Mg3NSb in Pm-3m by optB88-vdW => volume 17.0 Å³ per atom
Y2NiCuC in P4/mmm by r2SCAN+rVV10 => volume 17.5 Å³ per atom
Gd₃YO₄F₄ in Cm by SevenNet-0 (machine-learned potential) => volume 14.0 Å³ per atom
Pt2Mo-type VNi2 in Immm, +1% uniaxial strain along [001] by PBEsol => volume 11.0 Å³ per atom [experiment: unstrained VNi2 (Immm): volume 11.57 Å³/atom (diffraction)]